DFT results

1. CrGaF5 in Immm, +3% biaxial strain in the (010) plane: GGA-PBEsol DOS near E_F (about ±0.2 eV) 0.192 states/eV per atom, DOS spin polarization near E_F 100 %, largest local spin magnetic moment μ_spin 3.682 μB, average of the two in-plane principal stresses (tension taken as positive) 7.573 GPa
2. CsTlIBr in P4/mmm: LDA formation energy per atom -1.40 eV per atom
3. α-germanium selenide: rev-vdW-DF2 volume 23.6 Å³/atom; vs lab value: volume = 22.91 Å³/atom (diffraction)
4. CaCoO2 in P4/mmm: PW91+U (remark: doubtful) volume 12.1 Å³/atom
5. Ba4HfO6 in R-3c, +0.5% biaxial strain in the (0001) plane: PW91 computed band-gap energy 3.04 eV
6. ordered CuSe0.25Te0.75 in P-6m2: AM05 DOS near E_F (about ±0.2 eV) 0.418 states/eV per atom
7. PtPdSe4 in P21/c: PBE0@PBE computed direct band gap 1.940 eV
8. Sr2ZrTiO6 in Pmm2: r²SCAN formation energy per atom -3.49 eV per atom
9. ordered CdS0.6Se0.4 in R3m: r²SCAN volume 26.7 Å³/atom
10. CaMg2Sb2 in P-3m1, +1.2% uniaxial strain along [1-100]: GGA-PBE ⟨ε_⊥⟩ -0.302 %
11. CrFe2P in I-4: GGA-PBE volume 11.1 Å³/atom
12. β-tin nitride: GGA-PBEsol c44 33.38 GPa
13. MoSSe, sheet, +2% biaxial strain in its plane: GFN1-xTB (tight binding) E_strain 7.763 meV atom⁻¹, mean in-plane 2D stress (positive = tensile) 1.880 N/m
14. TiNbCo4 in F-43m: revPBE volume 12.7 Å³/atom
15. CoZnO2 in P3m1, +0.75% biaxial strain in the (0001) plane: GGA-PBE (remark: not the ground state) lattice parameter along the a axis 3.265 Å, cell length c 5.274 Å, density 5.331 g/cm³, mean nearest-neighbour distance 1.988 Å, shortest O nearest-neighbour distance 1.986 Å, d_max from O to its first coordination shell 2.009 Å
16. SnSi5C6 in P3m1: PET-MAD-S 1.6 (machine-learned potential) (remark: without LO-TO splitting) highest phonon wavenumber at q = 0 (without LO–TO splitting) 931 cm⁻¹
17. ReMn2Si in Fm-3m: GGA-PBEsol VRH Poisson's ratio 0.334, polycrystalline longitudinal elastic wave velocity v_l 6.323 km/s, shear sound speed (polycrystalline) 3.159 km/s, Debye temperature from elastic constants 466.1 K
18. Mg2ZnO3 in P-3m1, +1% uniaxial strain along [0001]: GGA-PBE ⟨ε_⊥⟩ -0.196 %
19. ordered In0.5Ga0.5S0.25Se0.75 in P3m1: SevenNet-0 (machine-learned potential) (remark: doubtful: it includes the strain energy of another functional's geometry) formation energy per atom -0.53 eV per atom
20. Heusler LuCu2In in Fm-3m: GGA-PBEsol formation energy per atom -0.35 eV per atom
21. Cs2InBiF6 in Fm-3m: r²SCAN m_h* (harmonic average over directions) 0.341 m_e
22. AlPt in R-3m: GGA-PBE volume 15.1 Å³/atom
23. Bi3VNbO9 in P21: PBE+U lattice parameter along the a axis 5.522 Å, cell length b 5.571 Å, cell length c 12.83 Å, interaxial angle β in the conventional cell 101.8 deg
24. In3AlNSb3 in Pmm2, +0.5% biaxial strain in the (001) plane: PET-OMat-S (machine-learned potential) E_strain 0.279 meV atom⁻¹, average of the two in-plane principal stresses (tension taken as positive) 0.310 GPa
25. Zn3S2Se in P3m1: PET-OMat-S (machine-learned potential) c44 27.06 GPa, VRH Poisson's ratio 0.288, polycrystalline longitudinal elastic wave velocity v_l 4.902 km/s, shear sound speed (polycrystalline) 2.675 km/s, Debye temperature from elastic constants 320.3 K
26. W2SeO9 in Cmmm: PET-OMAD-S (machine-learned potential) (remark: without LO-TO splitting) highest phonon wavenumber at q = 0 (without LO–TO splitting) 937 cm⁻¹
27. cubic zirconium oxysulfide: GGA-PBEsol density 5.080 g/cm³; vs lab value: density = 4.87 g/cm³ (cubic)
28. α-silicon nitride, -0.5% uniaxial strain along [0001]: GGA-PBEsol computed band-gap energy 4.48 eV; vs lab value: unstrained Si3N4 (P31c): optical gap = 5.6 eV (powder, diffuse reflectance edge)
29. Si3Ge2Sn in P3m1, +1.2% biaxial strain in the (0001) plane: GGA-PBEsol lattice parameter along the a axis 4.080 Å, cell length c 9.848 Å, density 4.073 g/cm³, mean nearest-neighbour distance 2.436 Å, shortest Si nearest-neighbour distance 2.399 Å, d_max from Si to its first coordination shell 2.599 Å
30. K3MoBr6 in Fm-3m: GGA-PBEsol (remark: doubtful) CBM effective mass 1.60 m_e
31. BaTiO3 (BTO) in C2221: rigid-ion Morse (force field) (remark: doubtful) volume 13.3 Å³/atom; vs lab value: BaTiO3 (R3m): volume = 12.83 Å³/atom (diffraction)
32. 1T-niobium diselenide in P-3m1: r2SCAN+rVV10 volume 22.0 Å³/atom; vs lab value: NbSe2 (P-6m2): volume = 21.56 Å³/atom (diffraction)